DFT results

formula	space group	system	theory	remark	result	experiment
orthorhombic ReSe8W3	Pmm2, #25	-	LDA	-	mean density of states in a window of roughly ±0.4 eV centred on EF 0.212 states/eV per atom	-
β-quartz GeO2	P6222	at 8 GPa	PBE	doubtful	hole effective mass mh* harmonically averaged over directions 2.627 m0	-
orthorhombic ordered Cd0.75Zn0.25Te0.5Se0.5	Amm2, #38	uniaxial strain ∥ [001]: -3.6%, transverse dimensions constant	GLLB-SC	-	calculated band gap Eg 1.23 eV	-
trigonal ordered ReS1.5Se0.5	P3m1, #156	-	PBE+D3(BJ)	-	ΔEf -0.33 eV per atom	-
Hf3N4	I-43d	-	PET-OMat-S (machine-learned potential)	-	atomic volume 15.5 Å3/atom	-
orthorhombic ordered Cd0.2Hg0.4Zn0.4S	Imm2, #44	(010) plane strained biaxially by -0.75%	r²SCAN	-	electron effective mass 0.12 m0	-
tetragonal Al2LuO6Y	I-42m, #121	-	SevenNet-0+D3(BJ) (machine-learned potential)	without LO-TO splitting	top zone-centre optical mode 798 cm^-1	-
tetragonal BaO6SnTi2	P4/mmm, #123	-	PBE	doubtful	hole effective mass mh* harmonically averaged over directions 0.851 m0	-
geikielite (MgO3Ti)	-	at 3 GPa	PBE0	-	calculated Eg (direct) 6.079 eV	MgO3Ti (geikielite, R-3) at ambient pressure: band gap = 3.7 eV
trigonal Fe5Mn	P-3m1, #164	(0001) plane strained biaxially by -1.5%	PBEsol	-	total magnetic moment per atom 1.87 μ_B/atom	-
CoPt2NiV4	Pm	-	LDA	-	mean density of states in a window of roughly ±0.2 eV centred on EF 1.308 states/eV per atom; maximum site-projected spin moment 0.001 μ_B	-
tetragonal ordered Sr0.5Ca0.5TiO3	I-42m, #121	(001) plane strained biaxially by -1.5%	optB88-vdW	doubtful	hole effective mass mh* harmonically averaged over directions 1.241 m0	-
Al5P3As2	R3m	-	PET-OMAD-S (machine-learned potential)	-	wavenumber of the lowest-lying optical phonon at the Brillouin zone centre (negative if imaginary) 54.01 cm^-1	-
orthorhombic O4SiTi	Fmmm, #69	-	PBE	-	atomic volume 21.5 Å3/atom	-
tetragonal ordered Hf0.5Zr0.5GeO4	I-4, #82	(001) plane strained biaxially by -0.75%	PBEsol	-	electron effective mass 0.85 m0	-
rhombohedral Cr3Si4Ta	R3, #146	+1% axial strain in the [0001] direction	PBE	-	mean density of states in a window of roughly ±0.2 eV centred on EF 0.879 states/eV per atom	-
monoclinic CrF2	P21/c, #14	+2.25% axial strain in the [100] direction	PBEsol+U	doubtful	electron effective mass 2.69 m0	-
tetragonal CuS	P42/mmc, #131	-	PBEsol	-	mean density of states in a window of roughly ±0.2 eV centred on EF 0.371 states/eV per atom; average Fermi velocity 6.516 10⁵ m/s	-
trigonal ordered Zr0.5Ti0.5As	P3m1, #156	P3m1 site ordering, fraction of unlike pairs = 32%	PBE	-	mean density of states in a window of roughly ±0.4 eV centred on EF 0.431 states/eV per atom	-
chalcopyrite As2GeZn	-	-	PET-OMAD-S (machine-learned potential)	-	incompressibility 65 GPa	-
hexagonal SnTi3	-	-	LAK	-	mean density of states in a window of roughly ±0.2 eV centred on EF 0.919 states/eV per atom	-
hexagonal CGe5	P-62m, #189	(0001) plane strained biaxially by -1%	PBE	-	mean density of states in a window of roughly ±0.4 eV centred on EF 0.066 states/eV per atom; strain energy 2.953 meV/atom; average of the two in-plane principal stresses (tension taken as positive) -2.335 GPa	-
cubic Laves phase Au2Bi	-	at 0.5 GPa	PBE	without LO-TO splitting	top zone-centre optical mode 174 cm^-1	-
TmN	Fm-3m	-	PET-OMat-S (machine-learned potential)	-	atomic volume 13.9 Å3/atom	volume = 13.90 Å³/atom (diffraction)